According to revPBE, GeBi₂Se₂Te₂ (I-4m2) has an atomic volume of 33 A^3/atom.
According to DFT (PBEsol), MnPdNi₆ (P4/mmm) has an atomic volume of 11 A^3/atom.
At the MEAM (force field) level, MnFe3Ni4 (P2/m) (+1.5% biaxial strain in the (001) plane) shows an atomic volume of 12 A^3/atom.
According to PBE+U, MnGaNbO₅ (C2/c) has an atomic volume of 13 A^3/atom.
According to DFT (LDA), ScNbMnCo (P4mm) has an atomic volume of 14 A^3/atom.
At the TPSS level, MgPtAgGa (F-43m) (at 8 GPa) shows an atomic volume of 15 A^3/atom.
At the DFT (PBE) level, paraelectric lithium metaniobate (R-3c) (at 10 GPa) shows an atomic volume of 10 A^3/atom. Measurements on LiNbO3 (R-3c) at ambient pressure find a volume of 10.29 Å³/atom (diffraction).
At the MACE-MPA-0 (machine-learned potential) level, Pb₃S₂Se (P-3m1) shows an atomic volume of 28 A^3/atom.